Calculated properties

## RbGaSn in P6_3/mmc
r²SCAN results
cell volume per atom: 35.4 Å³ per atom

## Fe5Rh4Ir in P4/mmm
r²SCAN results
cell volume per atom: 13.4 Å³ per atom

## Cs2LiAmCl6 in Fm-3m
r²SCAN+rVV10 results
cell volume per atom: 28.9 Å³ per atom

## K3La2CeS6 in C2/m
r²SCAN+rVV10 results
cell volume per atom: 28.4 Å³ per atom

## Hf4Ir3Cu in Pmm2
r²SCAN results
cell volume per atom: 17.7 Å³ per atom

## Y8BSe4S3 in R-3m
r²SCAN results
cell volume per atom: 22.5 Å³ per atom

## Cu3Mn(PO4)4 in Pm
r²SCAN+U results
cell volume per atom: 12.6 Å³ per atom

## PdAsSe in P2_1/c
r²SCAN results
cell volume per atom: 19.9 Å³ per atom
observed: PdAsSe (P213): volume = 18.87 Å³/atom (diffraction)

## Zr5Fe4Rh in P4/mmm
r²SCAN results
cell volume per atom: 16.9 Å³ per atom

## BaGaSi in P6_3/mmc
r²SCAN results
cell volume per atom: 26.7 Å³ per atom

## MgTiZn6 in P4/mmm
r²SCAN results
cell volume per atom: 15.1 Å³ per atom

## La3RhSn in Pnma
r²SCAN results
cell volume per atom: 30.7 Å³ per atom

## BaSr6Ca in C2/m
r²SCAN results
cell volume per atom: 56.0 Å³ per atom

## CdPuO4(OH)2 in P1
r²SCAN results
cell volume per atom: 12.6 Å³ per atom

## Zr2NbGe in P4/mmm
r²SCAN results
cell volume per atom: 19.4 Å³ per atom

## (NH4)2PO3F·H2O in P2_1/c
r²SCAN+rVV10 results
cell volume per atom: 8.8 Å³ per atom
observed: volume = 9.20 Å³/atom (diffraction)

## CoRh4Pt in P4/mmm
r²SCAN results
cell volume per atom: 13.6 Å³ per atom

## CaPt2InGe in P4/nmm
r²SCAN results
cell volume per atom: 20.2 Å³ per atom

## Mg3HfRh4 in R-3m
r²SCAN results
cell volume per atom: 15.3 Å³ per atom

## La2Pd2Pt4P in I4/mmm
r²SCAN results
cell volume per atom: 18.9 Å³ per atom

## KNaHfO3 in C2/c
r²SCAN results
cell volume per atom: 15.9 Å³ per atom

## Ti11Co4In9 in Cmmm
r²SCAN results
cell volume per atom: 17.2 Å³ per atom

## Sc3PdPt2In3 in P-62m
r²SCAN results
cell volume per atom: 19.3 Å³ per atom

## CsCrSnCl6 in P312
r²SCAN+U+rVV10 results
cell volume per atom: 33.5 Å³ per atom